First-principles data

Mn2SnS4 (space group Cmmm), Br atom occupying a S lattice site (5-fold site), 1 out of 16; N12-SX; calculated widest gap near the Fermi level 0.910 eV; calculated gap between filled and empty levels 0.000 eV
Ba3NiO4 (space group R-3c), Ga atom occupying a Ni lattice site, 1 out of 4; HSE (remark: doubtful); calculated widest gap near the Fermi level 1.200 eV
SnZrBr6 (space group C2/m), Sb atom occupying a Sn lattice site, 1 out of 4; r2SCAN+D3(BJ); calculated widest gap near the Fermi level 1.125 eV; calculated gap between filled and empty levels 1.125 eV
Pb4S3Se (space group P-1), As substituting for Se, 1 in 4; vdW-DF2; calculated widest gap near the Fermi level 0.550 eV; calculated gap between filled and empty levels 0.000 eV
2H-AgAlO2; GGA-PBEsol; calculated widest gap near the Fermi level 1.568 eV; calculated gap between filled and empty levels 1.568 eV; vs expt.: AgAlO2 (Pna21): band gap 2.83 eV
CaCu2S2 (space group P-3m1); HSE; calculated widest gap near the Fermi level 2.436 eV; calculated gap between filled and empty levels 2.436 eV
Cu2CdSnS4 (space group Pmn21); GW (G0W0 from r2SCAN) (remark: doubtful: the result may have an error that comes from the set-up or the analysis); calculated widest gap near the Fermi level 0.363 eV; vs expt.: Cu2CdSnS4 (I-42m): band gap 1.38 eV
Zn3SSe2 (space group Cc), Cl substituting for S, 1 in 6; GGA-PBEsol; calculated widest gap near the Fermi level 1.363 eV; calculated gap between filled and empty levels 0.000 eV
InAl3P4 (space group Pm), neutral H interstitial, 32-atom cell; GGA-PBEsol; calculated widest gap near the Fermi level 0.796 eV; calculated gap between filled and empty levels 0.000 eV
MoInF6 (space group R-3); HSE; calculated widest gap near the Fermi level 3.338 eV; calculated gap between filled and empty levels 3.338 eV; largest spin moment on one atom 2.019 μB
AgCu2PS4 (space group Pmn2_1), Sn atom occupying a S lattice site (site 1 of 3), 1 out of 16; r2SCAN0 (remark: doubtful); calculated widest gap near the Fermi level 1.303 eV
Na2MgAlF7 (space group Imma), Cl substituting for F (next to 1 Al), 1 in 28; HSE; calculated widest gap near the Fermi level 7.505 eV; calculated gap between filled and empty levels 7.505 eV
In4P3As (space group P-4m2), neutral P vacancy (site 1 of 2), 32-atom cell; HSE; calculated widest gap near the Fermi level 0.661 eV; calculated gap between filled and empty levels 0.000 eV
Mg3BN3 (space group P4/mmm); DFT-LDA; calculated widest gap near the Fermi level 0.217 eV; calculated gap between filled and empty levels 0.217 eV
HfSiO4 (space group I41/amd), V substituting for Hf, 12.5% V; HISS; calculated widest gap near the Fermi level 4.662 eV; calculated gap between filled and empty levels 4.662 eV; net spin moment of the cell 1 μB; largest spin moment on one atom 0.950 μB; vs expt.: undoped HfSiO4 (amorphous): band gap 6.0 eV
HgAsP (space group R3m); PBEsol+D3(BJ); calculated widest gap near the Fermi level 0.211 eV; calculated gap between filled and empty levels 0.211 eV